First-principles data

BaBiLi (space group P-62m, no. 189) was studied in DFT-PBE, where its lattice constant a equals 8.384 Å and its lattice constant c equals 5.074 Å.

A Ge dopant on an Al site (Ge_Al) (3-fold site) in Al2CS (space group R3m, no. 160) (25% Ge doping) was studied in DFT-PBE, where its lattice constant a equals 3.430 Å, its lattice constant c equals 19.64 Å, its mean distance from the doped site to its 3 nearest neighbours equals 2.061 Å and its change in volume per atom equals 6.150 %.

GeO4Sn (space group Pnc2, no. 30) was studied in DFT-PBEsol, where its lattice constant a equals 5.016 Å, its lattice constant b equals 4.567 Å and its lattice constant c equals 5.551 Å.

AlGa2In5P8 (space group Pm, no. 6) was studied in DFT-PBEsol, where its lattice constant a equals 8.090 Å, its lattice constant b equals 4.040 Å, its lattice constant c equals 11.44 Å, its density equals 4.390 g/cm³, its mean distance to the nearest neighbour equals 2.426 Å and its β of the conventional cell equals 90.11 °.

C5GeSi4 (space group P3m1, no. 156) was studied in DFT-PBE, where its lattice constant a equals 3.126 Å and its lattice constant c equals 12.80 Å.

A Mo dopant on a W site (Mo_W) in TaW (space group Cmmm, no. 65) (25% Mo doping) was studied in DFT (r2SCAN), where its lattice constant a equals 3.228 Å, its lattice constant b equals 4.617 Å, its lattice constant c equals 4.513 Å, its mean distance from the doped site to its 8 nearest neighbours equals 2.795 Å and its change in volume per atom equals -0.205 %.

Within DFT-PBEsol, a Si dopant on a Ga site (Si_Ga) in Al2GaInN4 (space group P3m1, no. 156) (substituted fraction x = 1/4) is found to have a lattice constant a of 3.209 Å, a lattice constant c of 10.61 Å, a mean distance from the doped site to its 4 nearest neighbours of 1.803 Å and a change in volume per atom of -0.556 %.

W6C5 (space group C2/m) was studied in DFT (r2SCAN), where its lattice constant a equals 5.292 Å, its lattice constant b equals 9.181 Å, its lattice constant c equals 5.271 Å, its density equals 15.99 g/cm³, its mean distance to the nearest neighbour equals 2.149 Å and its β of the conventional cell equals 109.4 °.

A Ga dopant on a Zn site (Ga_Zn) (site 2 of 2) in CdMgO4Zn2 (space group Pm, no. 6) (substituted fraction x = 1/8) was studied in DFT-PBEsol, where its lattice constant a equals 5.362 Å, its lattice constant b equals 3.303 Å, its lattice constant c equals 5.806 Å, its mean distance from the doped site to its 4 nearest neighbours equals 1.891 Å and its change in volume per atom equals 0.571 %.

B substituting for C (next to 3 Hf, 1 Nb and 2 Ta) in Hf2TaNbC4 (space group P2/m) (6.25% B) was studied in DFT-PBEsol, where its lattice constant a equals 5.540 Å, its lattice constant b equals 3.197 Å, its lattice constant c equals 5.554 Å, its mean distance from the doped site to its 6 nearest neighbours equals 2.286 Å and its change in volume per atom equals 0.584 %.

Within DFT (r2SCAN), a B dopant on a C site (B_C) in C2Cs2Pd (space group P-3m1, no. 164) (substituted fraction x = 1/12) is found to have a lattice constant a of 5.704 Å, a lattice constant c of 5.305 Å, a mean distance from the doped site to its nearest neighbour of 1.408 Å and a change in volume per atom of 1.438 %.

GaAlP2 (space group P-4m2) was studied in DFT-PBE, where its lattice constant a equals 3.895 Å, its lattice constant c equals 5.502 Å, its density equals 3.155 g/cm³, its mean distance to the nearest neighbour equals 2.382 Å and its mean distance from P to its 4 nearest neighbours equals 2.384 Å.

Within DFT-PBE, SiTiY (space group P4/nmm, no. 129) is found to have a lattice constant a of 4.035 Å, a lattice constant c of 7.584 Å, a density of 4.435 g/cm³, a mean distance to the nearest neighbour of 2.790 Å and a shortest distance between two atoms of 2.701 Å. Experiment gives it a = 4.029 Å (powder X-ray diffraction).

Within DFT-PBEsol, an ultrathin sheet of BrCdI (biaxial strain ε∥ = -0.8%) is found to have a lattice constant a of 4.073 Å and a height between the outermost atoms of 3.275 Å.

AlBiO3 (space group C2/m, no. 12) was studied in DFT-PBE, where its lattice constant a equals 12.33 Å, its lattice constant b equals 3.123 Å, its lattice constant c equals 7.036 Å, its density equals 7.254 g/cm³, its mean distance to the nearest neighbour equals 1.980 Å and its β of the conventional cell equals 106.3 °. Experimentally, AlBiO3 (perovskite, R3c) has a density of 8.201 g/cm³ (from unit-cell volume).

Within PBE+D3(BJ), FeNbSe4 (space group Cm, no. 8) is found to have a lattice constant a of 12.63 Å, a lattice constant b of 3.376 Å, a lattice constant c of 5.571 Å, a density of 6.568 g/cm³, a mean distance to the nearest neighbour of 2.439 Å and a β of the conventional cell of 98.46 °.

Co substituting for Ni in NiSi2 (space group Fm-3m) (1 in 16) was studied in DFT-PBEsol, where its lattice constant a equals 5.380 Å, its mean distance from the doped site to its 8 nearest neighbours equals 2.308 Å and its change in volume per atom equals -0.358 %.

Within DFT-PBEsol, CsAgO (space group I4/mmm) is found to have a lattice constant a of 10.14 Å, a lattice constant c of 6.145 Å, a density of 5.397 g/cm³, a mean distance to the nearest neighbour of 2.340 Å and a mean distance from Cs to its 4 nearest neighbours of 3.015 Å. Experiment gives it a = 10.243, c = 6.168 Å. Experiment gives CsAgO (KAgO type, I-4) a density of 5.26 g/cm³ (X-ray density).

A B dopant on a Be site (B_Be) in chalcopyrite BeGeP2 (substituted fraction x = 1/8) was studied in DFT-PBEsol, where its lattice constant a equals 5.177 Å, its lattice constant c equals 10.20 Å, its mean distance from the doped site to its 4 nearest neighbours equals 2.002 Å and its change in volume per atom equals -1.802 %.

Within DFT-PBE, AlAs5Ga4 (space group Cm, no. 8) is found to have a lattice constant a of 13.51 Å, a lattice constant b of 4.077 Å, a lattice constant c of 9.978 Å, a density of 4.726 g/cm³, a mean distance to the nearest neighbour of 2.491 Å and a β of the conventional cell of 119.5 °.

Within PBE+D3(BJ), SeTeZr (space group P3m1, no. 156) is found to have a lattice constant a of 3.801 Å and a lattice constant c of 6.346 Å.

Within DFT-PBEsol, CGeSi2 (space group Pmm2, no. 25) is found to have a lattice constant a of 3.413 Å, a lattice constant b of 7.087 Å and a lattice constant c of 9.906 Å.

Within DFT-PBE, a Zn dopant on an Al site (Zn_Al) (next to 4 Al, 2 Cu and 6 Ti) in Al3CuTi2 (space group Cm, no. 8) (8.33% Zn doping) is found to have a lattice constant a of 9.060 Å, a lattice constant b of 3.851 Å, a lattice constant c of 5.628 Å, a mean distance from the doped site to its 12 nearest neighbours of 2.793 Å and a change in volume per atom of -0.233 %.

Within DFT-PBEsol, GaInO4Zn (space group R3m, no. 160) is found to have a lattice constant a of 3.315 Å and a lattice constant c of 25.75 Å.

B2 AlNi was studied in DFT-PBE, where its lattice constant a equals 2.892 Å, its density equals 5.882 g/cm³, its mean distance to the nearest neighbour equals 2.504 Å and its shortest distance between two atoms equals 2.504 Å. As measured, it has a = 2.88 Å and a density of 5.9 g/cm³ (298 K).

Al4As3Sb (space group Amm2, no. 38) was studied in DFT-PBE, where its lattice constant a equals 4.144 Å, its lattice constant b equals 8.290 Å and its lattice constant c equals 11.71 Å.

Within DFT-PBEsol, a Fe dopant on a Ti site (Fe_Ti) (site 1 of 2) in BaO6SrTi2 (space group R3m, no. 160) (substituted fraction x = 1/6) is found to have a lattice constant a of 5.540 Å, a lattice constant c of 13.58 Å, a mean distance from the doped site to its 6 nearest neighbours of 1.908 Å and a change in volume per atom of -2.572 %.

anti-CdI2-type OTi2 (space group P-3m1, no. 164) was studied in DFT-PBE, where its lattice constant a equals 2.979 Å and its lattice constant c equals 4.809 Å. Measurements on it find a = 2.959 Å (anti-CdI2 type, 298 K).

O substituting for N (next to 5 Sc) in Sc3GaN4 (space group Pm) (1 in 16) was studied in DFT-PBE, where its lattice constant a equals 4.527 Å, its lattice constant b equals 3.627 Å, its lattice constant c equals 6.361 Å, its mean distance from the doped site to its 5 nearest neighbours equals 2.219 Å and its change in volume per atom equals -0.247 %.

Al2GaO6Sc (space group R3, no. 146) was studied in DFT-PBE, where its lattice constant a equals 5.001 Å and its lattice constant c equals 13.67 Å.

Within DFT-PBE, Ga3AlP3Sb (space group Cm) is found to have a lattice constant a of 6.946 Å, a lattice constant b of 4.017 Å, a lattice constant c of 13.37 Å, a density of 4.075 g/cm³, a mean distance to the nearest neighbour of 2.415 Å and a mean distance from P to its 4 nearest neighbours of 2.421 Å.

Within DFT-PBE, VCoSi (space group F-43m) is found to have a lattice constant a of 5.417 Å.